PtMg [Pm-3m] was studied in PET-OMat-S (machine-learned potential), where its atomic volume equals 15.9 Å³ per atom.

Within PBE, Al2NiCo [Cmmm] (-0.5% biaxial strain parallel to (001)) is found to have an atomic volume of 11.8 Å³ per atom.

Pb3SnSSe2Te [Pmm2] was studied in PET-OMat-S (machine-learned potential), where its atomic volume equals 30.1 Å³ per atom.

Sn2In4Au3 [P-3m1] (P-3m1 ordered phase, 67% dissimilar pairs) was studied in PBEsol, where its atomic volume equals 23.8 Å³ per atom.

Within PBE, NbTl3Se4 [I-43m] is found to have an atomic volume of 32.5 Å³ per atom.

Ni9PtFePd [P4mm] was studied in MACE-MPA-0 (machine-learned potential), where its atomic volume equals 11.9 Å³ per atom.

Within PET-MAD-S 1.6 (machine-learned potential), AlGaSc2N4 [I4/mmm] is found to have an atomic volume of 10.2 Å³ per atom.

Within r²SCAN+D3(BJ), ReMo2TaS8 [Pmm2] (-1.5% biaxial strain parallel to (010)) is found to have an atomic volume of 17.4 Å³ per atom.

sodium bismuth disulfide (NaBiS2) [R-3m] (-1.6% biaxial strain parallel to (0001)) was studied in r²SCAN+D3(BJ), where its atomic volume equals 22.9 Å³ per atom.

Ag2LiSb [Fm-3m] was studied in PBE+D3, where its atomic volume equals 18.7 Å³ per atom.

B2 ruthenium monoaluminide [Pm-3m] was studied in PET-OMAD-S (machine-learned potential), where its atomic volume equals 13.2 Å³ per atom. Experiment gives it a volume of 13.39 Å³/atom (diffraction).

rutile ferrous fluoride (uniaxial [100] strain of -1%) was studied in PBE, where its atomic volume equals 12.4 Å³ per atom. When unstrained FeF2 (P42/mnm) is measured, the volume is 12.16 Å³/atom (diffraction).

tellurium(II) bromide (TeBr2) [P42/mnm] was studied in r²SCAN+D4, where its atomic volume equals 42.7 Å³ per atom.

Within vdW-DF-cx, zinc germanium dinitride (ZnGeN2) [P-6m2] is found to have an atomic volume of 13.0 Å³ per atom. In experiments on ZnGeN2 (Pna21), the volume is 11.40 Å³/atom (diffraction).

Ta3Nb3C2As4 [P-3m1] was studied in r2SCAN, where its atomic volume equals 15.6 Å³ per atom.

ZrHfAl4C5 [R3m] (-0.8% biaxial strain parallel to (0001)) was studied in MACE-MPA-0 (machine-learned potential), where its atomic volume equals 11.9 Å³ per atom.

MgZn3Te4 [I-42m] (+0.8% uniaxial strain along [110]) was studied in PET-MAD-S 1.6 (machine-learned potential), where its atomic volume equals 29.8 Å³ per atom.

Within PET-MAD-S 1.6 (machine-learned potential), orthorhombic NiTiSi (+1.5% biaxial strain parallel to (100)) is found to have an atomic volume of 13.3 Å³ per atom. Measurements on unstrained NiTiSi (Pnma) find a volume of 13.19 Å³/atom (diffraction).

Mo2Cr2CN3 [P-6m2] (P-6m2 order with 15% unlike pairs) was studied in MACE-MPA-0 (machine-learned potential), where its atomic volume equals 9.3 Å³ per atom.

Within r2SCAN, cubic strontium zirconium oxide [Pm-3m] (5 GPa) is found to have an atomic volume of 13.9 Å³ per atom. As measured, SrZrO3 (Pnma) at ambient pressure has a volume of 13.79 Å³/atom (diffraction).

SrHfO3 [P4/mbm] (-1.5% uniaxial strain along [110]) was studied in CHGNet 0.3.0+D3(BJ) (machine-learned potential), where its atomic volume equals 13.6 Å³ per atom.

Sc2O3 [R-3m] was studied in PET-OMAD-S (machine-learned potential), where its atomic volume equals 19.4 Å³ per atom. In experiments on Sc2O3 (Ia-3), the volume is 11.89 Å³/atom (296 K, diffraction).

Within RPBE, PtBaSi3 [I4mm] (uniaxial [001] strain of -1%) is found to have an atomic volume of 20.4 Å³ per atom.

Within rev-vdW-DF2, ordered WS1.5Te0.5 [Imm2] (uniaxial [100] strain of +0.5%) is found to have an atomic volume of 20.4 Å³ per atom.

LaLi3 [Fm-3m] was studied in PBE, where its atomic volume equals 26.0 Å³ per atom.

Within LDA, h-BN [P63/mmc] (-3% uniaxial strain along [1-100]) is found to have an atomic volume of 8.6 Å³ per atom. Experiment gives unstrained BN (P63/mmc) a volume of 9.04 Å³/atom (diffraction).

Ga [I-43d] was studied in PBE, where its atomic volume equals 18.9 Å³ per atom. Experimentally, Ga (Cmcm) has a volume of 18.63 Å³/atom (220 K, diffraction).

AlCuNiCo [I-4m2] was studied in PBEsol, where its atomic volume equals 11.2 Å³ per atom.

Within PBE, VTaO5 [Pm] is found to have an atomic volume of 12.9 Å³ per atom. When VTaO5 (Pnma) is measured, the volume is 16.19 Å³/atom (diffraction).

ReCrO6 [P4/mmm] (5 GPa) was studied in PBE, where its atomic volume equals 12.4 Å³ per atom.

Nb2TaTiN4 [P3m1] (+3% biaxial strain parallel to (0001)) was studied in PBEsol, where its atomic volume equals 10.6 Å³ per atom.

dicalcium ruthenate (Ca2RuO4) [Cmce] (uniaxial [010] strain of +0.75%) was studied in SevenNet-0 (machine-learned potential), where its atomic volume equals 12.8 Å³ per atom. Measurements on unstrained Ca2RuO4 (Pbca) find a volume of 12.69 Å³/atom (diffraction).